{"formula": "tetragonal Bi2Pd", "case": "compare: structure", "xc": "RPBE", "volume in RPBE [Å³ per atom]": 26.31, "formation energy in RPBE [eV per atom]": -0.196, "experiment": "volume 24.46 Å³/atom (diffraction)"}
{"formula": "ZnS with 15% ZnSe, doped with 10^16.4 cm⁻³ Na, grown at 1000 °C with anion share 1 and 10^−1 bar of hydrogen, annealed at 500 °C", "xc": "r²SCAN", "remark": "hydrogen from H2 or its compound with the anion, whichever gives it the lower chemical potential; in holes, at the solubility limit", "log10 of the doping limit per cm³": 17.77}
{"formula": "TaRb3S4", "sg": "P-42_1c, #114", "xc": "r²SCAN+rVV10", "net moment [μB/atom]": 0.00}
{"formula": "Tl2CuPS4", "sg": "C222", "xc": "rev-vdW-DF2", "computed band gap [eV]": 0.83}